Rh2O3 [R-3c] by PBEsol -> formation energy per atom -0.7 eV per atom [lab value: Rh2O3 (phase not stated): formation enthalpy -91.5 kcal/mol (298 K)]
copper aluminum oxide CuAl2O4 [Fd-3m, no. 227] by PET-OMat (a learned potential that was trained on PBE), at its own relaxed structure and not DFT's -> formation energy per atom -2.3 eV per atom [lab value: formation enthalpy -1823 kJ/mol (298 K)]
monoclinic Ga2O3 by PBEsol -> formation energy per atom -1.9 eV per atom [lab value: formation enthalpy -1080 kJ/mol (298 K)]
L12 FePd3 [Pm-3m] by BLYP -> formation energy per atom -0.1 eV per atom [lab value: formation enthalpy -63.99 kJ/mol (high-temperature direct synthesis calorimetry)]
calcium magnesium silicide CaMgSi [Pnma, no. 62] by optB86b-vdW -> formation energy per atom -0.5 eV per atom
lillianite (Pb3Bi2S6) by r2SCAN+rVV10, corrected for spin-orbit coupling -> formation energy per atom -0.4 eV per atom
thallium tantalum sulfide Tl4Ta2S11 [P-1, no. 2] by HSE06, corrected for spin-orbit coupling -> formation energy per atom -0.6 eV per atom
vacancy-ordered double perovskite Rb2TeBr6 [Fm-3m, no. 225] by r2SCAN, corrected for spin-orbit coupling -> formation energy per atom -1.2 eV per atom
L12 ScPt3 [Pm-3m] by PET-OMat (a learned potential that was trained on PBE), at its own relaxed structure and not DFT's -> formation energy per atom -1.1 eV per atom [lab value: formation enthalpy -380 kJ/mol]
Rb3Ti3O(PO4)3(P2O7) [Pca21, no. 29] by r2SCAN -> formation energy per atom -2.8 eV per atom
Ag7PbP3S12 [P21/c] by PBE+D3 -> formation energy per atom -0.2 eV per atom
beryllium boride Be4B [P4/nmm, no. 129] by r2SCAN0 -> formation energy per atom 0.0 eV per atom [lab value: formation enthalpy -18.8 kcal/mol (298 K)]
Rb3Sb2Br9 [P-3m1] by vdW-DF3-opt2 -> formation energy per atom -1.1 eV per atom
L12 ScAl3 [Pm-3m, no. 221] by rVV10 -> formation energy per atom -0.5 eV per atom [lab value: formation enthalpy -174 kJ/mol (L12 ordered cubic, 300 K)]
NbFeSb half-Heusler by r2SCAN+D4 -> formation energy per atom -0.3 eV per atom
CaF2 [Fm-3m] by r2SCANh -> formation energy per atom -4.3 eV per atom [lab value: formation enthalpy -1219.6 kJ/mol (fluorite, 298.15 K)]
KAsSe2 [Cc, no. 9] by revTPSS -> formation energy per atom -0.7 eV per atom
tetragonal Fe2B [I4/mcm] by r2SCAN+D3 -> formation energy per atom -0.3 eV per atom [lab value: formation enthalpy -71.2 kJ/mol (tetragonal)]
rocksalt RbCl [Fm-3m, no. 225] by HSE06 -> formation energy per atom -2.1 eV per atom [lab value: formation enthalpy -435.4 kJ/mol (298 K)]
C15 ZrCr2 [Fd-3m] by PBE+D3 -> formation energy per atom 0.0 eV per atom
NaAl11O17 [P63/mmc] by PBE+D3 -> formation energy per atom -3.0 eV per atom
beta-Ba2TiO4 by LDA -> formation energy per atom -3.3 eV per atom [lab value: formation enthalpy -2243 kJ/mol (298 K)]
cubic double perovskite Ba2YbTaO6 by PBE+D3 -> formation energy per atom -3.1 eV per atom
pyrochlore Y2Ti2O7 [Fd-3m] by B3LYP -> formation energy per atom -3.7 eV per atom [lab value: formation enthalpy -3874 kJ/mol, or -3.65 eV/atom (298 K)]
jacobsite (MnFe2O4) by PBE0 -> formation energy per atom -1.9 eV per atom [lab value: formation enthalpy -292.8 kcal/mol (spinel, 298 K, galvanic cell EMF)]
defect chalcopyrite CdGa2S4 by PBE0 -> formation energy per atom -0.8 eV per atom
L12 TaRh3 by rev-vdW-DF2 -> formation energy per atom -0.6 eV per atom
antifluorite Be2B by MS2 -> formation energy per atom 0.1 eV per atom [lab value: formation enthalpy -16.7 kcal/mol (298 K)]
GdAg2 intermetallic [I4/mmm, no. 139] by PBE0 -> formation energy per atom -0.3 eV per atom
Li4GeS4 [Pnma] by PBE+D3 -> formation energy per atom -1.1 eV per atom
alpha-Zn3P2 [P42/nmc, no. 137] by r2SCAN -> formation energy per atom -0.3 eV per atom [lab value: formation enthalpy -165.3 kJ/mol (298 K)]
zincblende CuCl [F-43m, no. 216] by MS2 -> formation energy per atom -0.3 eV per atom [lab value: formation enthalpy -137.2 kJ/mol]